First-principles data

Q: What does PBEsol give for Ca2Pd2In [C2/c]?
A: The ΔEf is -0.71 eV per atom.

Q: What does PET-OMat-S (machine-learned potential) give for scheelite-type PbWO4?
A: The mean atomic volume is 15.8 Å^3/atom.
Experimentally, PbWO4 (I41/a) has a volume of 14.91 Å³/atom (1 K, diffraction).